1. K2PrBr5 in Pnma: r2SCAN+rVV10 bulk-to-shear modulus ratio 1.79, compressional wave velocity 3.01 km s⁻¹, shear-wave speed cs 1.70 km s⁻¹, mean sound velocity vm 1.89 km s⁻¹, Debye temperature θD 178 K, minimal lattice thermal conductivity (k_min) 0.36 W/m-K
2. orthorhombic Zr2V3Ge4 in Pnma: r²SCAN (remark: metallic, and in good metals electrons carry most of the heat) bulk-to-shear modulus ratio 1.37, compressional wave velocity 6.08 km s⁻¹, shear-wave speed cs 3.69 km s⁻¹, mean sound velocity vm 4.08 km s⁻¹, Debye temperature θD 483 K, minimal lattice thermal conductivity (k_min) 1.2 W/m-K
3. hexagonal BaCo2In9 in P6/mmm: r²SCAN (remark: metallic, and in good metals electrons carry most of the heat) bulk-to-shear modulus ratio 1.74, compressional wave velocity 3.85 km s⁻¹, shear-wave speed cs 2.20 km s⁻¹, mean sound velocity vm 2.44 km s⁻¹, Debye temperature θD 254 K, minimal lattice thermal conductivity (k_min) 0.56 W/m-K
4. tetragonal NbRu5Si4 in P4/mmm: r²SCAN (remark: metallic, and in good metals electrons carry most of the heat) bulk-to-shear modulus ratio 2.74, compressional wave velocity 6.65 km s⁻¹, shear-wave speed cs 3.30 km s⁻¹, mean sound velocity vm 3.70 km s⁻¹, Debye temperature θD 469 K, minimal lattice thermal conductivity (k_min) 1.3 W/m-K
5. paratellurite (tellurium dioxide): r²SCAN bulk-to-shear modulus ratio 1.96, compressional wave velocity 3.38 km s⁻¹, shear-wave speed cs 1.86 km s⁻¹, mean sound velocity vm 2.07 km s⁻¹, Debye temperature θD 250 K, minimal lattice thermal conductivity (k_min) 0.65 W/m-K [measured: longitudinal speed of sound = 3.512 km/s (tetragonal, 298 K, Hill average from single-crystal constants, ultrasonic pulse), transverse speed of sound = 0.617 km/s (slow shear wave), mean speed of sound = 1.907 km/s (single crystal, 303 K), Debye temperature = 232 K (tetragonal, single crystal, calorimetric, low-temperature limit, from heat capacity at 0.06-0.28 K, relaxation calorimetry)]
6. tetragonal Mg4NiCu in P4/mcc: r²SCAN (remark: metallic, and in good metals electrons carry most of the heat) bulk-to-shear modulus ratio 2.07, compressional wave velocity 5.44 km s⁻¹, shear-wave speed cs 2.95 km s⁻¹, mean sound velocity vm 3.29 km s⁻¹, Debye temperature θD 379 K, minimal lattice thermal conductivity (k_min) 0.94 W/m-K
7. filled skutterudite LaCo4P12: r²SCAN (remark: metallic, and in good metals electrons carry most of the heat) bulk-to-shear modulus ratio 1.43, compressional wave velocity 7.54 km s⁻¹, shear-wave speed cs 4.54 km s⁻¹, mean sound velocity vm 5.02 km s⁻¹, Debye temperature θD 621 K, minimal lattice thermal conductivity (k_min) 1.6 W/m-K
8. monoclinic YAl3N4 in Cm: r²SCAN bulk-to-shear modulus ratio 2.63, compressional wave velocity 8.13 km s⁻¹, shear-wave speed cs 4.09 km s⁻¹, mean sound velocity vm 4.58 km s⁻¹, Debye temperature θD 592 K, minimal lattice thermal conductivity (k_min) 1.7 W/m-K
9. monoclinic Ba2La2Co4O11 in P2/m: r2SCAN+U (remark: metallic, and in good metals electrons carry most of the heat) bulk-to-shear modulus ratio 1.90, compressional wave velocity 5.99 km s⁻¹, shear-wave speed cs 3.33 km s⁻¹, mean sound velocity vm 3.71 km s⁻¹, Debye temperature θD 472 K, minimal lattice thermal conductivity (k_min) 1.3 W/m-K
10. triclinic C24H24MnN6O8S2 in P-1: r2SCAN+rVV10 bulk-to-shear modulus ratio 2.40, compressional wave velocity 4.78 km s⁻¹, shear-wave speed cs 2.47 km s⁻¹, mean sound velocity vm 2.77 km s⁻¹, Debye temperature θD 395 K, minimal lattice thermal conductivity (k_min) 1.2 W/m-K
11. cubic cobalt ditelluride (CoTe2) in Pa-3: r²SCAN (remark: metallic, and in good metals electrons carry most of the heat) bulk-to-shear modulus ratio 1.43, compressional wave velocity 4.13 km s⁻¹, shear-wave speed cs 2.49 km s⁻¹, mean sound velocity vm 2.75 km s⁻¹, Debye temperature θD 294 K, minimal lattice thermal conductivity (k_min) 0.65 W/m-K [measured: CoTe2 (Pnnm): Debye temperature = 273 K (from heat capacity below 7 K, on a single crystal)]
12. tetragonal Mg4In5Al in P4/m: r²SCAN (remark: metallic, and in good metals electrons carry most of the heat) bulk-to-shear modulus ratio 3.18, compressional wave velocity 3.63 km s⁻¹, shear-wave speed cs 1.71 km s⁻¹, mean sound velocity vm 1.92 km s⁻¹, Debye temperature θD 203 K, minimal lattice thermal conductivity (k_min) 0.49 W/m-K
13. La2Te in I4/mmm: r2SCAN+rVV10 (remark: metallic, and in good metals electrons carry most of the heat) bulk-to-shear modulus ratio 2.04, compressional wave velocity 3.69 km s⁻¹, shear-wave speed cs 2.01 km s⁻¹, mean sound velocity vm 2.24 km s⁻¹, Debye temperature θD 211 K, minimal lattice thermal conductivity (k_min) 0.43 W/m-K
14. Heusler Ni2NbAl: r²SCAN (remark: metallic, and in good metals electrons carry most of the heat) bulk-to-shear modulus ratio 3.27, compressional wave velocity 6.11 km s⁻¹, shear-wave speed cs 2.85 km s⁻¹, mean sound velocity vm 3.21 km s⁻¹, Debye temperature θD 405 K, minimal lattice thermal conductivity (k_min) 1.2 W/m-K [measured: Debye temperature = 280 K (Heusler)]
15. tetragonal ScPd9Ga2 in P4/mmm: r²SCAN (remark: metallic, and in good metals electrons carry most of the heat) bulk-to-shear modulus ratio 3.41, compressional wave velocity 4.74 km s⁻¹, shear-wave speed cs 2.18 km s⁻¹, mean sound velocity vm 2.45 km s⁻¹, Debye temperature θD 296 K, minimal lattice thermal conductivity (k_min) 0.83 W/m-K
16. monoclinic PbGe(PO4)2 in C2/c: r²SCAN bulk-to-shear modulus ratio 1.60, compressional wave velocity 5.31 km s⁻¹, shear-wave speed cs 3.10 km s⁻¹, mean sound velocity vm 3.44 km s⁻¹, Debye temperature θD 440 K, minimal lattice thermal conductivity (k_min) 1.2 W/m-K
17. CaPt2Zn2 in I4/mmm: r²SCAN (remark: metallic, and in good metals electrons carry most of the heat) bulk-to-shear modulus ratio 2.92, compressional wave velocity 3.95 km s⁻¹, shear-wave speed cs 1.92 km s⁻¹, mean sound velocity vm 2.15 km s⁻¹, Debye temperature θD 243 K, minimal lattice thermal conductivity (k_min) 0.62 W/m-K
18. YTeI in Pmmn: r2SCAN+rVV10 bulk-to-shear modulus ratio 1.51, compressional wave velocity 2.86 km s⁻¹, shear-wave speed cs 1.70 km s⁻¹, mean sound velocity vm 1.88 km s⁻¹, Debye temperature θD 166 K, minimal lattice thermal conductivity (k_min) 0.31 W/m-K
19. triclinic Zr2ON2 in P1: r²SCAN bulk-to-shear modulus ratio 2.14, compressional wave velocity 7.74 km s⁻¹, shear-wave speed cs 4.15 km s⁻¹, mean sound velocity vm 4.64 km s⁻¹, Debye temperature θD 587 K, minimal lattice thermal conductivity (k_min) 1.6 W/m-K
20. ThNbN3 in Cmcm: r²SCAN bulk-to-shear modulus ratio 2.53, compressional wave velocity 5.73 km s⁻¹, shear-wave speed cs 2.92 km s⁻¹, mean sound velocity vm 3.27 km s⁻¹, Debye temperature θD 395 K, minimal lattice thermal conductivity (k_min) 1.1 W/m-K
21. monoclinic Sr4Ir2Zn3 in C2/m: r²SCAN (remark: metallic, and in good metals electrons carry most of the heat) bulk-to-shear modulus ratio 1.91, compressional wave velocity 3.08 km s⁻¹, shear-wave speed cs 1.71 km s⁻¹, mean sound velocity vm 1.91 km s⁻¹, Debye temperature θD 190 K, minimal lattice thermal conductivity (k_min) 0.40 W/m-K
22. LiAlSi4O10 petalite: r²SCAN bulk-to-shear modulus ratio 1.20, compressional wave velocity 6.87 km s⁻¹, shear-wave speed cs 4.31 km s⁻¹, mean sound velocity vm 4.75 km s⁻¹, Debye temperature θD 596 K, minimal lattice thermal conductivity (k_min) 1.5 W/m-K
23. tetragonal CoRhIrPt in P4mm: r²SCAN (remark: metallic, and in good metals electrons carry most of the heat) bulk-to-shear modulus ratio 1.94, compressional wave velocity 5.22 km s⁻¹, shear-wave speed cs 2.88 km s⁻¹, mean sound velocity vm 3.21 km s⁻¹, Debye temperature θD 401 K, minimal lattice thermal conductivity (k_min) 1.1 W/m-K
24. monoclinic CH3KO4S in P21/c: r2SCAN+rVV10 bulk-to-shear modulus ratio 1.92, compressional wave velocity 4.11 km s⁻¹, shear-wave speed cs 2.28 km s⁻¹, mean sound velocity vm 2.54 km s⁻¹, Debye temperature θD 337 K, minimal lattice thermal conductivity (k_min) 0.96 W/m-K
25. tetragonal Cu12Ga3Ge in P4/mmm: r²SCAN (remark: metallic, and in good metals electrons carry most of the heat) bulk-to-shear modulus ratio 3.01, compressional wave velocity 4.89 km s⁻¹, shear-wave speed cs 2.35 km s⁻¹, mean sound velocity vm 2.64 km s⁻¹, Debye temperature θD 341 K, minimal lattice thermal conductivity (k_min) 1.0 W/m-K
26. monoclinic RbNbO(P2O7) in P21/c: r²SCAN bulk-to-shear modulus ratio 1.66, compressional wave velocity 4.36 km s⁻¹, shear-wave speed cs 2.52 km s⁻¹, mean sound velocity vm 2.80 km s⁻¹, Debye temperature θD 333 K, minimal lattice thermal conductivity (k_min) 0.84 W/m-K
27. rhombohedral NbTeSe in R3m: r2SCAN+rVV10 (remark: metallic, and in good metals electrons carry most of the heat) bulk-to-shear modulus ratio 1.56, compressional wave velocity 3.38 km s⁻¹, shear-wave speed cs 1.99 km s⁻¹, mean sound velocity vm 2.20 km s⁻¹, Debye temperature θD 225 K, minimal lattice thermal conductivity (k_min) 0.48 W/m-K
28. tetragonal Ti5Si4 in P41212: r²SCAN (remark: metallic, and in good metals electrons carry most of the heat) bulk-to-shear modulus ratio 1.48, compressional wave velocity 8.16 km s⁻¹, shear-wave speed cs 4.87 km s⁻¹, mean sound velocity vm 5.39 km s⁻¹, Debye temperature θD 649 K, minimal lattice thermal conductivity (k_min) 1.6 W/m-K
29. tetragonal WRu2Zn in P4/mmm: r²SCAN (remark: metallic, and in good metals electrons carry most of the heat) bulk-to-shear modulus ratio 2.58, compressional wave velocity 5.34 km s⁻¹, shear-wave speed cs 2.70 km s⁻¹, mean sound velocity vm 3.03 km s⁻¹, Debye temperature θD 373 K, minimal lattice thermal conductivity (k_min) 1.0 W/m-K
30. monoclinic Ag4CdSi2S7 in Cc: r²SCAN bulk-to-shear modulus ratio 3.35, compressional wave velocity 4.01 km s⁻¹, shear-wave speed cs 1.86 km s⁻¹, mean sound velocity vm 2.09 km s⁻¹, Debye temperature θD 223 K, minimal lattice thermal conductivity (k_min) 0.55 W/m-K
31. tetragonal Ag2MnGaSe4 in I-4: r2SCAN+rVV10 (remark: metallic, and in good metals electrons carry most of the heat) bulk-to-shear modulus ratio 6.01, compressional wave velocity 3.59 km s⁻¹, shear-wave speed cs 1.33 km s⁻¹, mean sound velocity vm 1.50 km s⁻¹, Debye temperature θD 154 K, minimal lattice thermal conductivity (k_min) 0.41 W/m-K
32. FeCoCuGe2 in Pmma: r²SCAN (remark: metallic, and in good metals electrons carry most of the heat) bulk-to-shear modulus ratio 1.79, compressional wave velocity 5.30 km s⁻¹, shear-wave speed cs 3.00 km s⁻¹, mean sound velocity vm 3.33 km s⁻¹, Debye temperature θD 420 K, minimal lattice thermal conductivity (k_min) 1.1 W/m-K